Al₃Co₂ in P3̄m1, #164, (112̄0) plane strained biaxially by -2%; MEAM (force field); volume: 13 Å³/atom
C₈H₆Se₂ in P2₁/c, #14, under 3 GPa; rVV10; volume: 10 Å³/atom
Tl₂Ni₃SeS in R3m, #160; GGA-PBEsol; volume: 17 Å³/atom
GaNi₄Ca₄ in C2/m, #12; r²SCAN; volume: 20 Å³/atom
ordered PbS₀.₂₅Se₀.₇₅ in Cmmm, #65; LDA; volume: 27 Å³/atom
Pd₇Ta in Fm3̄m, #225; r²SCAN; volume: 15 Å³/atom
SrTaO3 in I4/mcm, +1% uniaxial strain along [110]; r²SCAN; volume: 13 Å³/atom
Ni₂PdCu₃Fe₆ in P4/mmm, #123, (001) plane strained biaxially by -0.75%; PET-OMat-S (machine-learned potential); volume: 12 Å³/atom
GaIn₆Sb₇ in R3, #146; r²SCAN; volume: 34 Å³/atom
ScNbRu in Pmmm; r²SCAN; volume: 17 Å³/atom
InWO₄ in P3̄m1, #164, (101̄0) plane strained biaxially by -2%; PET-OMat-S (machine-learned potential); volume: 19 Å³/atom
HfCr3C2N2 in R-3m; r²SCAN (remark: not the ground state; doubtful); volume: 10 Å³/atom
TiCoScSi₂ in C2/m, #12, (100) plane strained biaxially by +2%; PET-OMat-S (machine-learned potential); volume: 15 Å³/atom
GeO₂ in C2/m, #12, uniaxial strain ∥ [001]: +1%; SevenNet-0 (machine-learned potential); volume: 22 Å³/atom [experiment: unstrained GeO2 (P42/mnm): volume 9.22 Å³/atom (diffraction)]
Ba₃SiS₄O in R3m, #160, under 2 GPa; PET-OMAD-S (machine-learned potential); volume: 26 Å³/atom
LaSe₂ in P4/nmm, #129; GGA-PBEsol; volume: 25 Å³/atom